Simulation summary

compound; symmetry; system; method; remark; ionisation energy [eV]; experiment
aluminium antimonide (AlSb); -; (110) facet, thickness t = 8.7 Å; HSE; -; 5.32; ionisation energy = 5.22 eV ((110) face)
ordered Sc0.5Al0.5N; No. 166; (10-10) facet, thickness t = 4.4 Å; HSE; -; 3.95; -
MoSSe; -; neutral S vacancy in a sheet, cell size N_atoms = 36; GGA-PBEsol; doubtful; 5.12; -
Na2KCl3; No. 71; (010) facet, thickness t = 11.8 Å; WC; -; 6.17; -
PbFCl-type zirconium oxide sulfide; -; (100) facet, thickness t = 7.2 Å; rSCAN; -; 6.19; -
ordered Hg0.5Zn0.5S; No. 156; (11-20) facet, thickness t = 7.9 Å; GGA-PBEsol; -; 5.94; -
cubic germanium(II) telluride; No. 225; (100) facet, thickness t = 18.0 Å; GGA-PBEsol; doubtful: the cells may differ in a second way, such as a distortion that only some of them made, so their differences needn't come from the stated change; 4.33; -
RbK2Cl3; No. 139; (110) facet, thickness t = 6.3 Å; GGA-PBEsol; -; 6.13; -
GaBP2; No. 160; (11-20) facet, thickness t = 7.0 Å; LDA; -; 5.57; -
ordered WS0.5Se1.5; No. 12; atomically thin sheet, 2 ML; PBE+D3(BJ); -; 5.23; -
lithium chloride (LiCl); No. 186; (10-10) facet, thickness t = 6.8 Å; HSE; -; 8.57; -
ZrHf2S6; No. 12; atomically thin sheet, 2 ML; LDA; -; 6.51; -